{"compound": "MnNi4Au", "space_group": "P-1", "method": "SevenNet-l3i5 (machine-learned potential)", "remark": "not the ground state", "volume per atom [Å3/atom]": 12}
{"compound": "LaNiO₆I", "space_group": "P312", "method": "BLYP", "volume per atom [Å3/atom]": 15}
{"compound": "hexagonal cadmium telluride", "system": "-0.8% equibiaxial strain in (101̄0)", "method": "PBEsol", "volume per atom [Å3/atom]": 34, "measured": "unstrained CdTe (F-43m): volume 34.01 Å³/atom (diffraction)"}
{"compound": "Be₂Zn₃S₅", "space_group": "R3m", "method": "PBEsol", "volume per atom [Å3/atom]": 17}
{"compound": "AgBSe₂", "space_group": "C2/c", "method": "PBEsol", "volume per atom [Å3/atom]": 18}
{"compound": "Sr4AgCu3", "space_group": "Pmm2", "method": "PBEsol", "volume per atom [Å3/atom]": 28}
{"compound": "Al₇PAs₂Sb₄", "space_group": "R3m", "system": "at 4 GPa", "method": "r2SCAN+D4", "volume per atom [Å3/atom]": 25}
{"compound": "Mn₂FePtPd₂", "space_group": "P4mm", "system": "under uniaxial strain of +1.5% in the [110] direction", "method": "r2SCAN", "remark": "not the ground state", "volume per atom [Å3/atom]": 15}
{"compound": "Nb₃Mo₁₃", "space_group": "Amm2", "system": "at 20 GPa", "method": "HSE06", "volume per atom [Å3/atom]": 15}
{"compound": "AlGa₃Si₄O₁₄", "space_group": "P1", "method": "PBEsol", "volume per atom [Å3/atom]": 11}
{"compound": "SnH₈", "space_group": "I4̄m2", "system": "at 1 GPa", "method": "SevenNet-l3i5+D3(BJ) (machine-learned potential)", "volume per atom [Å3/atom]": 14}
{"compound": "Ir₄AgCu", "space_group": "Amm2", "method": "r2SCAN", "volume per atom [Å3/atom]": 14}
{"compound": "CsRb₃P₂Br₁₀", "space_group": "Pmm2", "method": "PBEsol", "volume per atom [Å3/atom]": 35}
{"compound": "MgLaNi₂In₂", "space_group": "P3̄m1", "method": "PBEsol", "volume per atom [Å3/atom]": 20}
{"compound": "C₆H₉AlF₃NO", "space_group": "P2₁/c", "method": "HSE06+D3(BJ)", "volume per atom [Å3/atom]": 10}
{"compound": "Nb2Co2In", "space_group": "P4/mbm", "method": "MACE-MPA-0 (machine-learned potential)", "volume per atom [Å3/atom]": 15}
{"compound": "CBrN", "space_group": "Pmmn", "system": "-0.8% equibiaxial strain in (010)", "method": "rVV10", "volume per atom [Å3/atom]": 21}
{"compound": "VCo3", "space_group": "I4/mmm", "method": "PBEsol", "volume per atom [Å3/atom]": 11, "measured": "VCo3 (P6/mmm): volume 11.21 Å³/atom (diffraction)"}
{"compound": "NaZnSeH", "space_group": "R3̄m", "method": "HSE06", "volume per atom [Å3/atom]": 19}
{"compound": "InSiTe₃", "space_group": "P3̄1m", "system": "+0.5% equibiaxial strain in (0001)", "method": "vdW-DF2", "volume per atom [Å3/atom]": 36}
{"compound": "Fe₃PtNi₂", "space_group": "Cmmm", "method": "PBEsol", "volume per atom [Å3/atom]": 12}
{"compound": "tetragonal copper nitroprusside (FeCuC₅N₆O)", "system": "+1.6% equibiaxial strain in (110)", "method": "r2SCAN", "volume per atom [Å3/atom]": 20}
{"compound": "SmAg₂Ge₂", "space_group": "I4/mmm", "system": "-2% equibiaxial strain in (001)", "method": "MACE-MPA-0 (machine-learned potential)", "volume per atom [Å3/atom]": 20}
{"compound": "YNi2Ge2", "space_group": "P4/nmm", "method": "SOGGA11", "volume per atom [Å3/atom]": 17}
{"compound": "AgPbSeF", "space_group": "P4/nmm", "system": "+2% biaxial strain in the (001) plane", "method": "PBEsol", "volume per atom [Å3/atom]": 20}
{"compound": "Fe₂AlB₂ MAB phase", "system": "+2.4% equibiaxial strain in (001)", "method": "PBEsol", "volume per atom [Å3/atom]": 9, "measured": "unstrained Fe2AlB2 (Cmmm): volume 9.28 Å³/atom (diffraction)"}
{"compound": "LiTaO3", "space_group": "Fd-3m", "method": "PBEsol", "volume per atom [Å3/atom]": 14, "measured": "LiTaO3 (R3c): volume 10.57 Å³/atom (293 K, diffraction)"}
{"compound": "ScSiSe₃", "space_group": "P3̄1m", "method": "LDA", "volume per atom [Å3/atom]": 23}
{"compound": "NaLi2AgI4", "space_group": "I-4", "method": "HSE06", "volume per atom [Å3/atom]": 36}
{"compound": "Nb₂TaMo₆", "space_group": "C2/m", "system": "under uniaxial strain of -4.5% in the [100] direction", "method": "r2SCAN", "volume per atom [Å3/atom]": 16}
{"compound": "LaLuAl₂O₆", "space_group": "P4/mmm", "method": "r2SCAN", "volume per atom [Å3/atom]": 10}
{"compound": "SbNiF6", "space_group": "R-3", "method": "WC", "remark": "doubtful: it relaxed to a cell whose proportions differ from the given one's by over 8%", "volume per atom [Å3/atom]": 16}